Simulation summary

orthorhombic Y2TiO5 in Pnma
functional: r2SCAN meta-GGA
formation energy: -3.74 eV per atom

rhombohedral Li5Tl2 in R-3m
functional: r2SCAN meta-GGA
formation energy: -0.27 eV per atom

orthorhombic AsBiGeZn in I212121
functional: r²SCAN+rVV10
formation energy: 0.02 eV per atom

rock-salt sodium bromide in Fm-3m
functional: r²SCAN+rVV10
formation energy: -1.80 eV per atom
experiment: formation enthalpy = -359.9 kJ/mol (298 K, thermochemical tables)

hexagonal antiperovskite Ba3LiN
functional: r2SCAN meta-GGA
formation energy: -0.38 eV per atom

BiTaO4 in I41/amd
functional: r²SCAN+rVV10
formation energy: -2.27 eV per atom

cubic La3Se4 in I-43d
functional: DFT (PBEsol)
formation energy: -2.05 eV per atom
experiment: formation enthalpy = -1340 kJ/mol (298 K)

cubic Nb6PdPt in Pm-3
functional: r2SCAN meta-GGA
formation energy: -0.31 eV per atom

monoclinic CoNi4O8 in C2/m
functional: r²SCAN+U
formation energy: -0.93 eV per atom

chalcopyrite lithium indium selenide
functional: r²SCAN+rVV10
formation energy: -1.03 eV per atom

orthorhombic strontium metaborate in Pbcn
functional: r2SCAN meta-GGA
formation energy: -2.92 eV per atom

orthorhombic AuSi in Cmcm
functional: r2SCAN meta-GGA
formation energy: -0.01 eV per atom